Compound, Space group, Theory, Remark, Result, measured
Cr, Im-3m, DFT-PBEsol, doubtful, highest phonon frequency at q = 0 for the cell used in the calculation 305.0 1/cm; Poisson's ratio (Hill) 0.289; v_L (polycrystal) 7.782 km/s; transverse acoustic velocity v_T in polycrystalline form 4.236 km/s; Debye temperature from elastic wave velocities 629.8 K, "Poisson's ratio 0.21 (bcc), longitudinal speed of sound 6.61 km/s (at 293 K), transverse speed of sound 4.005 km/s (polycrystal, 293 K), Debye temperature 630 K (low-temperature value)"
Mo, -, DFT-PBEsol, -, highest phonon frequency at q = 0 for the cell used in the calculation 214.7 1/cm; Poisson's ratio (Hill) 0.306; v_L (polycrystal) 6.572 km/s; transverse acoustic velocity v_T in polycrystalline form 3.476 km/s; Debye temperature from elastic wave velocities 465.4 K, "Poisson's ratio 0.293 (fiber), longitudinal speed of sound 6.25 km/s (polycrystal, 295 K), transverse speed of sound 3350 m/s (bcc), Debye temperature 450 K (bcc)"
Al4Sb3P, "P-43m, no. 215", DFT-PBEsol, -, highest phonon frequency at q = 0 for the cell used in the calculation 362.9 1/cm; ΔE_mix vs. F-43m AlP and F-43m AlSb 47.25 meV/atom, -
MgBe7 intermetallic, "P-6m2, no. 187", DFT-PBE, -, highest phonon frequency at q = 0 for the cell used in the calculation 605.2 1/cm, -
Na5LiS3, Imm2, PET-OMat-S (machine-learned potential), -, highest phonon frequency at q = 0 for the cell used in the calculation 289.2 1/cm; ΔE_mix vs. Fm-3m Li2S and Fm-3m Na2S 27.92 meV/atom, -
TaW7 intermetallic, "Im-3m, no. 229", DFT-PBEsol, -, highest phonon frequency at q = 0 for the cell used in the calculation 228.0 1/cm; Poisson's ratio (Hill) 0.289; v_L (polycrystal) 5.201 km/s; transverse acoustic velocity v_T in polycrystalline form 2.833 km/s; Debye temperature from elastic wave velocities 374.4 K, -
ZrTiO4 (zirconium titanium oxide), "I-4m2, no. 119", DFT-PBEsol, -, highest phonon frequency at q = 0 for the cell used in the calculation 831.0 1/cm, -
Al4SbP3, "P-43m, no. 215", DFT-PBEsol, -, highest phonon frequency at q = 0 for the cell used in the calculation 403.7 1/cm; ΔE_mix vs. F-43m AlP and F-43m AlSb 59.32 meV/atom, -
K5Na3O4 (potassium sodium oxide), "P-43m, no. 215", PET-OMAD-S (machine-learned potential), -, highest phonon frequency at q = 0 for the cell used in the calculation 334.7 1/cm, -
L12 LaSn3, "Pm-3m, no. 221", DFT-PBEsol, -, highest phonon frequency at q = 0 for the cell used in the calculation 147.8 1/cm; Poisson's ratio (Hill) 0.280; v_L (polycrystal) 3.720 km/s; transverse acoustic velocity v_T in polycrystalline form 2.056 km/s; Debye temperature from elastic wave velocities 228.8 K, "Debye temperature 205 K (calorimetric, experimental value quoted from Bucher et al.)"
B2 RhAl, "Pm-3m, no. 221", DFT-PBEsol, -, highest phonon frequency at q = 0 for the cell used in the calculation 341.8 1/cm; Poisson's ratio (Hill) 0.284; v_L (polycrystal) 6.585 km/s; transverse acoustic velocity v_T in polycrystalline form 3.617 km/s; Debye temperature from elastic wave velocities 508.9 K, -
SnSi3O8, "Immm, no. 71", rigid-ion Morse (force field), -, highest phonon frequency at q = 0 for the cell used in the calculation 1051 1/cm, -
Mg3Al5 intermetallic, "Amm2, no. 38", EAM (force field), doubtful: it relaxed to a cell whose proportions differ from the given one's by over 8%, highest phonon frequency at q = 0 for the cell used in the calculation 356.9 1/cm; mixing energy relative to Mg and Al in the P63/mmc structure 127.2 meV/atom, -
CuAu-ordered InGaSb2, P-4m2, DFT-PBEsol, -, highest phonon frequency at q = 0 for the cell used in the calculation 200.1 1/cm; ΔE_mix vs. F-43m GaSb and F-43m InSb 15.05 meV/atom, -
Sr2SeO, "P4/mmm, no. 123", DFT-PBEsol, -, highest phonon frequency at q = 0 for the cell used in the calculation 229.7 1/cm, -
Cu, -, DFT-PBEsol, -, highest phonon frequency at q = 0 for the cell used in the calculation 256.7 1/cm; Poisson's ratio (Hill) 0.340; v_L (polycrystal) 5.124 km/s; transverse acoustic velocity v_T in polycrystalline form 2.522 km/s; Debye temperature from elastic wave velocities 375.1 K, "Poisson's ratio 0.34 (isotropic), longitudinal speed of sound 5.01 km/s (approximate), transverse speed of sound 2270 m/s (298 K, rolled), Debye temperature 342 K (from elastic constants)"
bcc Na, -, DFT-PBE, -, highest phonon frequency at q = 0 for the cell used in the calculation 116.3 1/cm; Poisson's ratio (Hill) 0.344, Poisson's ratio 0.342 (bcc)
Mg2AgPdSb2, P-4m2, DFT-PBEsol, -, highest phonon frequency at q = 0 for the cell used in the calculation 228.9 1/cm; ΔE_mix vs. F-43m MgPdSb and F-43m MgAgSb -14.47 meV/atom, -
Sn4SbAs3, "Pm-3m, no. 221", DFT-PBEsol, -, highest phonon frequency at q = 0 for the cell used in the calculation 167.3 1/cm, -
SnWO4 (tin tungsten oxide), "I41md, no. 109", DFT-PBEsol, -, highest phonon frequency at q = 0 for the cell used in the calculation 709.1 1/cm, -